compound	symmetry	method	remark	result	observed
Tl2CaPbI6	R3	r2SCAN+rVV10	-	E_f -1.0 eV/atom	-
Tl3Bi2Cl9	P321	r2SCAN+rVV10	-	n(Cl 3p) per atom summed over filled states 5.4; normalized first moment of the occupied Cl 3p projected density of states about the VBM -2.04 eV	-
BiSb3Te6	R3m	r2SCAN+rVV10	-	rigidity modulus 19.8 GPa; elastic modulus (E) 48.9 GPa; Poisson coefficient 0.23; D_calc 6.66 g/cm^3; inverse volume compressibility 28.2 GPa; A_U 1.7	BiSb3Te6 (alloy, R-3m): bulk modulus 39 GPa (ultrasonic pulse-echo); Bi0.5Sb1.5Te3 (alloy, R-3m): shear modulus 21.1 GPa (initial sample before powdering, 4 mass% excess Te, ultrasonic), Young's modulus 48 GPa (polycrystal, spark plasma sintered, grain size about 0.5 um, pulse-echo), Poisson's ratio 0.24 (polycrystal, zone melted, parallel to growth direction)
FeRuO4	I4_1md	r2SCAN+U	-	incompressibility 213 GPa	-
CaAu2F8	I422	r2SCAN+SOC	-	valence-band spin splitting 11 meV; coefficient α of the SOC-induced valence-band spin splitting 0.11 eV Å; CB spin splitting 1 meV	-
Cu2MnV3(PO4)6	P1	r2SCAN+U	-	mean Bader atomic volume of copper 11.6 Å^3; mean Bader atomic volume of manganese 7.6 Å^3; mean Bader atomic volume of vanadium 6.9 Å^3; mean Bader atomic volume of phosphorus 2.8 Å^3; mean Bader atomic volume of oxygen 14.9 Å^3	-
Pb2NiCl6	P2_1/c	r2SCAN+U+rVV10	-	energy above the convex hull 9 meV/atom; D_calc 5.25 g/cm^3; formation energy E_f calculated with spin–orbit coupling (SOC) -1.190 eV/atom	-
NbFe2B2	I4/mmm	r2SCAN	metallic, and in good metals electrons carry most of the heat	B/G ratio 1.61; longitudinal wave velocity 7.70 km s⁻¹; transverse elastic wave velocity v_t 4.49 km s⁻¹; mean sound speed 4.98 km s⁻¹; Debye temperature 687 K; minimum lattice thermal conductivity κ_min 2.0 W m⁻¹ K⁻¹	-
C12H8O2	P2_1/c	r2SCAN+rVV10 shifted to the HSE06 gap	-	RI at 589 nm (vibration direction 33° from a) 1.93; n (E ∥ b, λ = 589 nm) 3.41; refractive index at 589 nm at 33° to the c axis 7.72	-
Ag(NH3)Br	P2_1/m	r2SCAN+rVV10	-	band-gap shift per unit pressure -0.3 meV/GPa; theoretical volume deformation potential of the band gap a_V 0.01 eV; theoretical logarithmic volume derivative of the minimum direct bandgap -1.18 eV; inverse volume compressibility 19.6 GPa	-
Ba2ZnSnSe5	Cmc2_1	r2SCAN+rVV10	-	theoretical band gap E_g 0.3 eV	-
CrN2Se2	C2/m	r2SCAN+rVV10	-	Bader partial charge averaged over Cr sites 1.19 e; Bader partial charge averaged over N sites -0.01 e; Bader partial charge averaged over Se sites -0.58 e	-
ThBr3Cl	C2/m	r2SCAN+rVV10	-	m_e* 3.90 m_0	-
Mg3Au12Ga	P4/mmm	r2SCAN	-	theoretical band gap E_g 0.0 eV	-
MnSnSb	Fmmm	r2SCAN	-	electric field gradient (EFG) V_zz at antimony nuclei -12.2 ×10²¹ V/m²; (V_xx − V_yy)/V_zz at the Sb site 0.72; absolute value of the nuclear quadrupole coupling constant of antimony 160 MHz; highest Sb NQR frequency 44.4 MHz	-
Cs2Pb(CO3)2	R-3m	r2SCAN	-	electric field gradient (EFG) V_zz at carbon nuclei 2.89 ×10²¹ V/m²; (V_xx − V_yy)/V_zz at the C site 0.00; electric field gradient (EFG) V_zz at oxygen nuclei -12.9 ×10²¹ V/m²; (V_xx − V_yy)/V_zz at the O site 0.95; absolute value of the nuclear quadrupole coupling constant of oxygen 7.99 MHz; highest O NQR frequency 2.13 MHz	-